Q: What does r²SCAN give for Mo4Mn (I4/m)?
A: The net spin moment is 0.0 μB per atom.

Q: What does r²SCAN give for tetragonal InCo5Ti4 (P4/mmm)?
A: The reflectivity (450 nm) is 54 %, the reflectivity (550 nm) is 50 %, the reflectivity (633 nm) is 51 % and the reflectivity (650 nm) is 51 %.

Q: What does r²SCAN give for orthorhombic InCo5 (Cmmm)?
A: The real permittivity ε′ at 633 nm is -11 and the optical dielectric constant (imaginary part, 633 nm) is 16.

Task: estimate the r²SCAN result for tetragonal Sn3CoY (I4mm).
Answer: partial DOS of Y 4d states at EF per eV and Y atom 0.31, partial DOS of Co 3d states at EF per eV and Co atom 0.54, partial DOS of Sn 5s states at EF per eV and Sn atom 0.049 and partial DOS of Sn 5p states at EF per eV and Sn atom 0.19

Task: estimate the r²SCAN result for trigonal HfAgLiCl6 (P-31c).
Answer: ⟨q_Bader⟩(Li) 0.91 e, ⟨q_Bader⟩(Ag) 0.69 e, ⟨q_Bader⟩(Hf) 2.50 e and ⟨q_Bader⟩(Cl) -0.68 e

Q: What does r²SCAN give for monoclinic CuO5Se (P21/c)?
A: The hole effective mass at 6 degrees from the direction perpendicular to the bc plane is 3.6 m0, the hole effective mass at 6° from the c axis is 8.1 m0 and the hole eff. mass (b direction) is 9.8 m0.

Q: What does r2SCAN+U shifted to the HSE06 gap give for trigonal CoCeTlF6 (P-31c)?
A: The direct absorption edge (α = 1 μm⁻¹) is 6.00 eV, the calculated energy difference ΔE (absorption onset minus band gap) is 1.88 eV, the direct absorption edge (α = 10 μm⁻¹) is 7.57 eV, the direct absorption coefficient at 589 nm is 0.00 per μm and the ideal solar cell efficiency η (thickness L = 0.5 μm, direct absorption) is 0.0 %.

Q: What does r²SCAN give for orthorhombic InRu2Y6 (Immm)?
A: The mean Bader atomic volume of yttrium is 20.8 Å3, the mean Bader atomic volume of ruthenium is 33.6 Å3 and the mean Bader atomic volume of indium is 43.8 Å3.

Task: estimate the r2SCAN+rVV10 result for orthorhombic GeTe3 (Pmm2).
Answer: ⟨q_Bader⟩(Ge) 0.38 e and ⟨q_Bader⟩(Te) -0.13 e

Task: estimate the r2SCAN+rVV10 result for LiAg3TiSe4 (P-43m).
Answer: energy separation between the two highest valence bands 0.00 eV

Task: estimate the r2SCAN+rVV10 result for monoclinic NH4CaBr3 (P21).
Answer: density-of-states mass md* for holes 2.7 m0, NV (300 K) 1.1e+20 cm^-3 and energy separation between the two highest valence bands 0.01 eV

Q: What does r2SCAN+SOC give for orthorhombic MgAg2F4 (Cmmm)?
A: The valence-band spin splitting is 0.00 meV, the spin-splitting coefficient αVB is 0.00 eV Å, the spin-orbit-induced spin splitting in the conduction band is 0.00 meV and the k-linear conduction-band spin-splitting coefficient is 0.00 eV Å.

Task: estimate the r2SCAN+U result for trigonal CoNiMgF6 (P-31c).
Answer: atomic volume 11 A^3/atom

Task: estimate the r²SCAN result for TiMnRh6 (P4/mmm).
Answer: d(log moment)/d(log volume) 0.66 and modulus of hydrostatic compression 232 GPa

Task: estimate the r²SCAN result for orthorhombic CsHSi2O5 (Pnma).
Answer: effective mass of electrons 0.50 m0

Task: estimate the r²SCAN result for tetragonal Ru3Mn2V (P4/mmm).
Answer: L* 84, redness (a*) -2, CIELAB b* (+ yellow, − blue) 0.00 and CIE 1976 a,b chroma 2

Q: What does r²SCAN give for cubic silver tetrathioarsenate (P-43n)?
A: The highest-frequency S NQR line is 16.6 MHz.

Task: estimate the r²SCAN result for orthorhombic Au6CaSr5 (Immm).
Answer: ε2^inter(3 eV) 7.5 and ε2^inter(5 eV) 4.6

Q: What does r2SCAN+rVV10 give for monoclinic Bi3Ba2Sb2 (C2/m)?
A: The N(EF) is 0.40 per eV per atom.

Task: estimate the r²SCAN result for hexagonal Ga5NiLu3 (P-62m).
Answer: 5d orbital population per Lu atom (occupied states) 2.2, occupied Lu 5d band centre relative to EF -2.77 eV, 4f orbital population per Lu atom (occupied states) 14, occupied Lu 4f band centre relative to EF -4.95 eV, 3d orbital population per Ni atom (occupied states) 8.8 and occupied Ni 3d band centre relative to EF -2.22 eV

Task: estimate the r²SCAN result for Mo2Ru6B (Fm-3m) (remark: metallic, and in good metals electrons carry most of the heat).
Answer: bulk/shear modulus ratio 1.88, P-wave velocity VP 6.81 km/s, shear wave velocity 3.80 km/s, average elastic wave velocity vm 4.23 km/s, Debye temperature 532 K and minimum lattice thermal conductivity 1.4 W/m-K

Task: estimate the r2SCAN+rVV10 result for orthorhombic LiBr·H2O (Pmma).
Answer: atomic volume 12 A^3/atom
As measured, LiH2BrO (Cmcm) has a volume of 12.80 Å³/atom (diffraction).

Q: What does r2SCAN+rVV10 give for triclinic Cd2CP2O6Cl2·5H2O (P-1)?
A: The ⟨q_Bader⟩(Cd) is 1.44 e, the ⟨q_Bader⟩(H) is 0.64 e, the ⟨q_Bader⟩(C) is -0.83 e, the ⟨q_Bader⟩(P) is 3.68 e, the ⟨q_Bader⟩(O) is -1.39 e and the ⟨q_Bader⟩(Cl) is -0.22 e.

Q: What does r²SCAN give for orthorhombic Cr3SiB4 (Pmmm)?
A: The formation energy per atom is -0.3 eV per atom.